{"formula": "In3S", "sg": "Imm2", "xc": "LDA", "remark": "doubtful: it relaxed to a cell whose proportions differ from the given one's by over 8%", "D(E) averaged from about 0.2 eV below to about 0.2 eV above EF [states/eV per atom]": 0.313, "average electron speed at the Fermi level [10⁵ m/s]": 8.503}
{"formula": "Al5N2P2As", "sg": "#119", "xc": "PBEsol", "D(E) averaged from about 0.2 eV below to about 0.2 eV above EF [states/eV per atom]": 0.078}
{"formula": "In4CdP4S", "sg": "#160", "case": "(0001) in-plane biaxial strain of -1%", "xc": "HSE06", "average volume per atom [Å³ per atom]": 25.3}
{"formula": "Sn5Ge2Si3", "sg": "#44", "xc": "PBEsol", "calculated band gap [eV]": 0.00}
{"formula": "Cu2NbTi3", "sg": "#123", "xc": "OFR2", "D(E) averaged from about 0.2 eV below to about 0.2 eV above EF [states/eV per atom]": 1.474}
{"formula": "PdSi2", "sg": "#139", "xc": "OFR2", "D(E) averaged from about 0.2 eV below to about 0.2 eV above EF [states/eV per atom]": 0.451, "average electron speed at the Fermi level [10⁵ m/s]": 6.945, "ΔE relative to C2/m [meV atom⁻¹]": 242.9}
{"formula": "Pt3Ti5", "sg": "#123", "xc": "MS-B86bl", "D(E) averaged from about 0.2 eV below to about 0.2 eV above EF [states/eV per atom]": 0.903}
{"formula": "trirutile Bi2MgO6", "case": "+2% (001) biaxial strain, out-of-plane dimension fixed", "xc": "HSE06", "photon energy at which the absorption coefficient reaches 10 μm⁻¹ [eV]": 2.764, "reflectance R at λ = 589 nm [%]": 17.58, "refractive index n (λ = 589 nm)": 2.409, "optical constant k at λ = 589 nm": 0.265, "refractive index n (λ = 193 nm)": 1.763, "optical constant k at λ = 193 nm": 0.781}
{"formula": "D022 NbAl3", "sg": "I4/mmm", "xc": "LDA", "remark": "doubtful: it includes the strain energy of another functional's geometry", "ΔHf [eV per atom]": -0.43}
{"formula": "CuBSeS", "sg": "#81", "xc": "M06", "calculated band gap [eV]": 3.46}
{"formula": "Cu3Ag5", "sg": "#38", "case": "uniaxial strain ∥ [010]: +1.6%, transverse dimensions constant", "xc": "PBEsol", "D(E) averaged from about 0.2 eV below to about 0.2 eV above EF [states/eV per atom]": 0.267, "uniaxial stress (tension positive) [GPa]": 2.829}
{"formula": "WTiPt2", "sg": "Cmmm", "xc": "r2SCAN", "K0 [GPa]": 270}
{"formula": "LaTaP2", "sg": "R-3m", "xc": "AM05", "elastic constant C13 [GPa]": 97.30, "elastic constant C33 [GPa]": 200.4, "elastic constant C44 [GPa]": 110.2, "Poisson's ratio (Voigt–Reuss–Hill average)": 0.270, "polycrystalline longitudinal sound velocity [km/s]": 5.235, "polycrystalline shear wave velocity [km/s]": 2.939}
{"formula": "CoMn", "sg": "Pnma", "xc": "PBEsol+DMFT", "calculated band gap [eV]": 0.00}
{"formula": "L12 Ni3Sn", "sg": "Pm-3m", "case": "-1% biaxial strain in the (001) plane", "xc": "OFR2", "average volume per atom [Å³ per atom]": 12.3, "measured": "unstrained Ni3Sn (Pm-3m): volume 13.03 Å³/atom (diffraction)"}
{"formula": "C4H5ClN2O4", "sg": "#14", "xc": "HSE06+D3", "d_min(Cl–first shell) [Å]": 1.427, "longest Cl bond length in the first coordination shell [Å]": 1.439}
{"formula": "PbCdMg3O6", "sg": "#160", "xc": "PET-OMat-S (machine-learned potential)", "average volume per atom [Å³ per atom]": 14.2}
{"formula": "BaAg2GeSe4", "sg": "I-42m", "xc": "PBEsol", "average volume per atom [Å³ per atom]": 26.0, "measured": "BaAg2GeSe4 (I222): volume 26.44 Å³/atom (diffraction)"}
{"formula": "Au3K2CsSb2", "sg": "#166", "xc": "r2SCAN", "ΔHf [eV per atom]": -0.58}
{"formula": "Zr5Te4", "sg": "#87", "xc": "PBEsol", "D(E) averaged from about 0.2 eV below to about 0.2 eV above EF [states/eV per atom]": 0.602}
{"formula": "Gd2B3C2", "sg": "#65", "xc": "HSEsol", "D(E) averaged from about 0.2 eV below to about 0.2 eV above EF [states/eV per atom]": 0.221, "electron spin polarization in an energy window around EF [%]": 11.36, "largest atomic spin magnetic moment [μB]": 7.054}
{"formula": "GaRhIrTi", "sg": "#119", "xc": "PET-MAD-S 1.6 (machine-learned potential)", "ΔHf [eV per atom]": -0.92}
{"formula": "B8P6SbAs", "sg": "#38", "xc": "HSE06", "average volume per atom [Å³ per atom]": 12.5}
{"formula": "PtLaGe2Si", "sg": "#107", "xc": "HISS", "K0 [GPa]": 121}